Q: What does HSE06 give for Al5Ga3N8 (space group C222) (+0.75% uniaxial strain along [100])?
A: The computed minimum vertical band gap is 3.799 eV, the E(ε) − E(0) is 0.684 meV atom⁻¹ and the uniaxial stress (tension positive) is 3.670 GPa.

Q: What does PET-OMat-S (machine-learned potential) give for Ti3Zr3VBi2 (space group P-62m)?
A: The bulk modulus is 93 GPa.

Q: What does SCAN give for tetragonal NbAlMo6 intermetallic (space group P4/mmm)?
A: The computed band-gap energy is 0.00 eV.

Q: What does r²SCAN give for trigonal ordered In0.5Al0.5P (space group P3m1)?
A: The heat of formation is -0.52 eV/atom.

When LiCrO2 (R-3m) is measured, the volume is 8.76 Å³/atom (diffraction).
Task: estimate the GGA-PBEsol result for O3-LiCrO2 (spins ferromagnetic).
Answer: average volume per atom 8.7 Å^3/atom

Q: What does HSE06 give for TaRu (space group P4/mmm) (+1% biaxial strain in the (100) plane)?
A: The computed band-gap energy is 0.00 eV.

Q: What does r2SCAN+D3(BJ) give for trigonal Hf2Sn3S4Se6 (space group P3m1) (+1.5% biaxial strain in the (0001) plane)?
A: The directionally averaged hole effective mass (harmonic mean) is 0.312 m_0, the E(ε) − E(0) is 4.942 meV atom⁻¹ and the mean in-plane stress (negative in compression) is 2.149 GPa.

Task: estimate the LDA result for tetragonal Mg2ZnO3 (magnesium zinc oxide) (space group I4/mmm) (-1% biaxial strain in the (100) plane).
Answer: average volume per atom 9.2 Å^3/atom

Q: What does LDA give for TiPdZn6 (space group C2/m) (on the lattice of TiPdAu6)?
A: The electronic density of states near the Fermi level (within about 0.2 eV) is 0.691 states/eV per atom.

Q: What does GGA-PBEsol give for tetragonal Ag6CdGa intermetallic (space group P4/mmm) (remark: without LO-TO splitting)?
A: The ω_max(Γ) is 170 1/cm.

Q: What does r²SCAN give for rhombohedral Co3Ni3In2 intermetallic (space group R3m)?
A: The average volume per atom is 13.1 Å^3/atom.

Q: What does HSE06 give for orthorhombic NbRuCoPt intermetallic (space group Pmmm)?
A: The computed band-gap energy is 0.00 eV.

Task: estimate the vdW-DF-cx result for cubic RbVBr6 (rubidium vanadium bromide) (space group F-43m) (+4.5% uniaxial strain along [001]).
Answer: average volume per atom 31.8 Å^3/atom

Q: What does HSE06 give for tetragonal ZrNiAuSi2 (zirconium nickel gold silicide) (space group I-4m2)?
A: The c33 is 279.6 GPa, the c44 is 74.55 GPa, the ν (Hill average) is 0.328, the aggregate compressional wave velocity VP is 5.412 km s⁻¹, the polycrystalline shear wave velocity is 2.737 km s⁻¹ and the Debye temperature ΘD from the average sound velocity is 368.8 K.

Q: What does GGA-PBEsol give for tetragonal Sc3CoPt2 intermetallic (space group P4/mmm)?
A: The average volume per atom is 16.5 Å^3/atom.

Task: estimate the r²SCAN result for Sr4CrFeO6 (space group C2/m) (-0.8% uniaxial strain along [001]).
Answer: largest single-site spin moment (m_max) 3.493 Bohr magnetons, E(ε) − E(0) 0.634 meV atom⁻¹ and uniaxial stress (tension positive) -1.339 GPa

Task: estimate the r²SCAN result for tetragonal MnCu5As (manganese copper arsenide) (space group P4/mmm) (at 20 GPa).
Answer: average volume per atom 12.1 Å^3/atom

Q: What does PET-OMat-S (machine-learned potential) give for monoclinic Pb3CdSeTe3 (space group Cm) (+1% biaxial strain in the (001) plane)?
A: The E(ε) − E(0) is 1.500 meV atom⁻¹ and the mean in-plane stress (negative in compression) is 0.694 GPa.

Q: What does r2SCAN+D3(BJ) give for CH4 (space group I-43m) (at 1.5 GPa) (remark: doubtful: two programs disagree under rVV10)?
A: The average volume per atom is 7.6 Å^3/atom.

Q: What does r²SCAN give for rhombohedral IrPtGe2Si2 (space group R-3m) (-1.2% biaxial strain in the (0001) plane)?
A: The a-axis lattice constant is 4.065 angstrom, the lattice parameter c is 20.68 angstrom, the volumetric mass density is 9.913 g/cm^3, the mean NN distance is 2.515 angstrom, the smallest first-neighbour distance of germanium is 2.509 angstrom and the largest Ge–ligand distance in the first coordination shell is 2.557 angstrom.

Task: estimate the PET-OMat-S (machine-learned potential) result for orthorhombic Fe2CoPd intermetallic (space group Cmmm).
Answer: Hill shear modulus 51.10 GPa, modulus of elasticity (Hill average) 139.3 GPa, ν (Hill average) 0.363, aggregate compressional wave velocity VP 5.130 km s⁻¹, polycrystalline shear wave velocity 2.378 km s⁻¹ and Debye temperature ΘD from the average sound velocity 341.5 K

Q: What does MACE-MPA-0 (machine-learned potential) give for cubic ScCu4Cd intermetallic (space group F-43m)?
A: The bulk modulus is 109 GPa.

Q: What does r²SCAN give for orthorhombic LiIrSn2 intermetallic (space group Cmcm)?
A: The reflectivity R(λ = 589 nm) is 49.60 %, the n at 589 nm is 2.296, the 589 nm extinction coefficient is 2.713, the n at 193 nm is 1.593 and the 193 nm extinction coefficient is 2.026.

Task: estimate the r²SCAN result for orthorhombic Pb2ZnS3 (lead zinc sulfide) (space group Immm).
Answer: conduction-band effective mass 0.25 m_0

Q: What does r2SCAN+rVV10 give for 2H-WS2 (space group P63/mmc)?
A: The c33 is 50.63 GPa, the c44 is 16.09 GPa and the ν (Hill average) is 0.214.

Task: estimate the PET-OMAD-S (machine-learned potential) result for Sr2Zn3Al5 (space group P-4m2) (+1.5% biaxial strain in the (110) plane).
Answer: E(ε) − E(0) 3.064 meV atom⁻¹ and mean in-plane stress (negative in compression) 1.551 GPa

Q: What does r²SCAN give for cubic Zn4P6N12S (space group I-43m) (-4.5% uniaxial strain along [111]) (remark: doubtful)?
A: The directionally averaged hole effective mass (harmonic mean) is 1.955 m_0.

Q: What does HSEsol give for MgMnRhPt (space group F-43m)?
A: The net spin moment is 1.20 μ_B/atom.

Task: estimate the LDA result for orthorhombic W4IrPt3 intermetallic (space group Fmm2).
Answer: electronic density of states near the Fermi level (within about 0.2 eV) 0.583 states/eV per atom

Task: estimate the LDA result for trigonal Hf2SnS2Se4 (space group P3m1) (remark: doubtful: the gap is so narrow that the bands may be inverted).
Answer: directionally averaged hole effective mass (harmonic mean) 0.243 m_0

Task: estimate the r2SCAN+D3(BJ) result for monoclinic C2I4O2Pt2 (space group C2/c).
Answer: smallest first-neighbour distance of oxygen 1.137 angstrom and largest O–ligand distance in the first coordination shell 1.137 angstrom

Q: What does LDA give for tetragonal MgHfBi intermetallic (space group P4/nmm)?
A: The computed band-gap energy is 0.00 eV.